formula & space group & theory & calculated VBM–CBM gap [eV] & lab value \\
\hline
rhombohedral CuGe$_{2}$O$_{3}$(PO$_{4}$) & R3 & DFT-HSE06 & 2.70 & - \\
orthorhombic tin selenide & Pnma & DFT-HSE06 & 1.19 & band gap = 0.9 eV (orthorhombic GeS type) \\
hexagonal Na$_{6}$OS$_{2}$ & P$\bar{6}$2m & DFT-HSE06 & 2.54 & - \\
orthorhombic RbTaB$_{2}$O$_{6}$ & Ima2 & DFT-r2SCAN & 4.08 & - \\